DFT results

At the HSE06 level, GeSi₂N₄ [#11] shows a calculated band gap of 5.31 eV.
According to G₀W₀@r2SCAN, Rb2Ti2O5 [C2/m] (gap: G0W0) has a calculated least direct gap by G0W0, before the exciton of 6.49 eV.
According to PBEsol, Cs₃Cd₂I₂Br₅ [#139] has a density of 4.75 g/cm³.
At the a calculation of effective masses (r2SCAN on HSE06's structure, without spin-orbit coupling) level, BeGaBO₄ [#82] shows a hole mass in the lightest direction of 2.65 mₑ, a hole mass in the heaviest direction of 6.53 mₑ, a holes' distance to the next band at their edge of 0.81 eV, an electrons' least distance to the next band, among the states near their edge of 2.43 eV and a holes' least distance to the next band, among the states near their edge of 0.34 eV.
At the r2SCAN+rVV10 level, CaAl2Te4 [P4/nbm] shows a density of 4.57 g/cm³, an energy above competing phases of 9 meV/atom and a cohesive energy of 3.72 eV/atom.
According to HSE06, orthorhombic silicon disulfide [#72] has a calculated band gap of 3.84 eV.
At the HSE06 level, Ba₂H₃Cl [#164] shows a calculated band gap of 3.01 eV.
According to r2SCAN+rVV10, ZnNiTe [#216] has a formation energy of -0.20 eV/atom.
According to r2SCAN, copper(I) selenide [#96] has a volume of 16.4 Å³/atom. Measurements on Cu2Se (F-43m) find a volume of 16.60 Å³/atom (diffraction).
According to HSE06, SrCd2Cl6 [P-31m] has a calculated band gap of 5.31 eV.
At the r2SCAN level, LiZrON [#123] shows a magnetic moment of 0.00 μB/atom.
At the HSE06 level, MgGeN2 [I-42d] shows a volume of 11.7 Å³/atom.
At the r2SCAN level, YCu₂Si₂ [#139] shows a phonon-limited resistivity at 300 K along the best direction in r2SCAN of 9.28 μΩ cm, a ratio of the highest to the lowest resistivity by direction in r2SCAN of 1.07, a phonon-limited resistivity at 77 K by Ziman's formula in r2SCAN of 1.22 μΩ cm, a rise of the phonon-limited resistivity with temperature at 300 K in r2SCAN of 0.39 % per K, a Drude lifetime of the electrons at 300 K in r2SCAN of 19.4 fs and a plasma energy in r2SCAN of 5.10 eV.
According to r2SCAN+rVV10, CaTi₂S₄ [#10] has a density of 3.14 g/cm³, an energy above competing phases of 65 meV/atom, a cohesive energy of 5.32 eV/atom and a states at Fermi level of 0.39 per eV per atom.
According to r2SCAN with independent particles and HSE06's gap, CaSn(BO3)2 [R-3] (gap: HSE06, wavelength: 589, thickness: 500) has an electronic permittivity by independent particles of 2.97.
At the r2SCAN+rVV10 level, InPS₄ [#82] shows a calculated band gap of 2.80 eV. Experiment gives InPS4 (I-4) a band gap of 3.44 eV.